Calculated properties

Formula; Space group; Case; Method; Result; experimental value
platinum dioxide; No. 186; -; PBE+D3(BJ); "lattice parameter a 3.145 Å; lattice constant c 8.442 Å; volumetric mass density 10.43 g/cm3; ⟨dNN⟩ 2.045 Å; avg. interlayer spacing 4.221 Å"; "a = 3.1, c = 8.32 Å (powder); PtO2 (phase not stated): density 10200 kg/m³, or 10.2 g/cm³ (298 K)"
TiTa2NbC4; No. 160; -; r2SCAN meta-GGA; "lattice parameter a 3.142 Å; lattice constant c 30.73 Å"; -
Ti2CN; No. 166; W dopant on a Ti site (next to 6 N), W doping level: 6.25%; r2SCAN meta-GGA; "lattice parameter a 3.034 Å; lattice constant c 29.76 Å; mean dopant–neighbour distance over the 6 closest atoms 2.150 Å; relative change in volume per atom 0.320 %"; -
Si5Ge3; P-43m; In substituting for Si (next to 4 Si), 5% In; r2SCAN meta-GGA; "lattice parameter a 5.552 Å; mean dopant–neighbour distance over the 4 closest atoms 2.534 Å; relative change in volume per atom 1.931 %"; -
ordered TaSe1.5S0.5; No. 156; -; PBE+D3(BJ); "lattice parameter a 3.409 Å; lattice constant c 12.13 Å"; -
In2GaN2As; No. 44; -; GGA-PBEsol; "lattice parameter a 3.527 Å; lattice constant b 3.741 Å; lattice constant c 15.93 Å; volumetric mass density 6.357 g/cm3; ⟨dNN⟩ 2.164 Å; shortest interatomic contact 2.032 Å"; -
Y4P2S3; No. 187; F dopant on a S site, 1 in every 9 substituted; DFT-LDA; "lattice parameter a 7.948 Å; lattice constant c 3.737 Å; mean dopant–neighbour distance over the 4 closest atoms 2.400 Å; relative change in volume per atom -3.616 %"; -
MoPb2; P3112; In substituting for Pb, 1 in 18; GGA-PBEsol; "lattice parameter a 5.418 Å; lattice constant c 7.556 Å; mean dopant–neighbour distance over the 14 closest atoms 3.230 Å; relative change in volume per atom -0.886 %"; -
ordered Mg0.5Zn0.5O; No. 156; N dopant on an O site (next to 1 Mg and 3 Zn), N doping level: 2.78%; r2SCAN meta-GGA; "lattice parameter a 3.269 Å; lattice constant c 5.112 Å; mean dopant–neighbour distance over the 4 closest atoms 1.999 Å; relative change in volume per atom 0.176 %"; -
lithium cuprate; No. 12; -; GGA-PBEsol; "lattice parameter a 4.683 Å; lattice constant b 9.147 Å; lattice constant c 2.884 Å"; -
W4S7Se; Pm; -; PBE+D3(BJ); "lattice parameter a 5.487 Å; lattice constant b 3.169 Å; lattice constant c 12.24 Å"; -
ScInGaN3; No. 156; -; GGA-PBEsol; "lattice parameter a 3.167 Å; lattice constant c 7.641 Å; volumetric mass density 6.791 g/cm3; ⟨dNN⟩ 2.206 Å; shortest interatomic contact 2.168 Å"; -
NbW2S6; No. 8; -; PBE+D3(BJ); "lattice parameter a 5.561 Å; lattice constant b 9.632 Å; lattice constant c 6.174 Å; volumetric mass density 6.872 g/cm3; ⟨dNN⟩ 2.413 Å; lattice angle β of the conventional cell 107.4 °"; -
InGa3N4; P3m1; -; GGA-PBEsol; "lattice parameter a 3.263 Å; lattice constant c 10.71 Å; volumetric mass density 6.388 g/cm3; ⟨dNN⟩ 1.961 Å; average distance from In to its 4 nearest neighbors 2.102 Å"; -
TiPdSi2; No. 11; Sn dopant on a Si site (9-fold site), Sn doping level: 12.5%; GGA-PBE; "lattice parameter a 4.896 Å; lattice constant b 3.705 Å; lattice constant c 6.980 Å; mean dopant–neighbour distance over the 9 closest atoms 2.796 Å; relative change in volume per atom 4.297 %"; -
ordered Si1.5Ge0.5C; No. 119; -; r2SCAN meta-GGA; "lattice parameter a 3.302 Å; lattice constant c 14.56 Å"; -